Crystal & Symmetry & expt. & Functional & Result \\
\hline
Cu3SbSe3 & Pnma & a = 7.987, b = 10.614, c = 6.837 Å (diffraction, on the paper's own axes) & HSE06 & lattice parameter along the a axis 8.051 Å; lattice parameter b 10.638 Å; length of lattice vector c 6.937 Å \\
antifluorite Mg$_2$Ge & - & formation enthalpy = -103 kJ/mol (least negative of the published measurements) & r²SCANh & formation energy per atom -0.36 eV atom⁻¹ \\